DFT results

At the PBE+D3(BJ) level, ice VIII (H2O) [I4_1/amd] (+0.5% isotropic strain within the (001) plane) shows a cell parameter a of 4.723 Å, a unit-cell edge length c of 6.754 Å, a density of 1.588 g/cm3, an average nearest-neighbor distance of 0.991 Å and a lattice strain perpendicular to the (001) planes of -0.197 %. As measured, H2O (ice VIII, I41/amd) has a = 4.8, c = 6.99 Å (110 K, metastable at atmospheric pressure). As measured, unstrained H2O (ice VIII, I41/amd) has a density of 1.5 g/cm³ (98 K, quenched, metastable at 1 atm, X-ray diffraction).
At the PW91 level, Ga2Zn2Ba [P4/nmm] shows an atomic volume of 23 Å3/atom.
According to DFT-LDA, Mo4S5Se3 [Pm] (Pm chemical order, 50% hetero-pairs) has a heat of formation of -0.9 eV atom⁻¹.
According to r2SCAN meta-GGA, In8AsPSb6 [Imm2] (uniaxial strain ∥ [100]: +0.75%) has an atomic volume of 33 Å3/atom.
At the MACE-MPA-0 (machine-learned potential) level, CoV2 [Fm-3m] (remark: doubtful: the cell is unstable against strain in DFT) shows a C11 of 175.6 GPa, a C12 of 107.5 GPa and a C44 of -6.90 GPa.
According to r2SCAN+SOC, VHfN2 [P-6m2] has a DOS within ~0.2 eV of E_F of 0.664 states/eV per atom and a ⟨v_F⟩ of 3.594 10⁵ m/s.
At the MACE-MPA-0+D3(BJ) (machine-learned potential) level, SnVS4 [P3m1] (-2.25% isotropic strain within the (0001) plane) shows an atomic volume of 19 Å3/atom.
At the MS2 level, Mn3FeP4 [Pm] shows a DOS within ~0.2 eV of E_F of 0.382 states/eV per atom, a spin polarization near the Fermi level of -44.71 % and a maximum site-projected spin moment of 1.827 μ_B.
At the PBE+D3(BJ) level, TaInCl8 [P2] shows a cell parameter a of 5.900 Å, a b-axis length of 7.785 Å, a unit-cell edge length c of 6.072 Å, a density of 3.491 g/cm3, an average nearest-neighbor distance of 2.345 Å and a lattice angle β of the conventional cell of 98.84 degrees.
According to optB88-vdW, Co3Ti3Ge2Si [P-6] has a DOS within ~0.2 eV of E_F of 0.809 states/eV per atom.
According to DFT (PBEsol), A15 Mo3Ga [Pm-3n] has an atomic volume of 15 Å3/atom. Experimentally, Mo3Ga (Pm-3n) has a volume of 15.05 Å³/atom (35 K, diffraction).
According to RPBE, Rb3BiSbCl9 [P3m1] has a hole conductivity effective mass (directional harmonic mean) of 1.239 m0.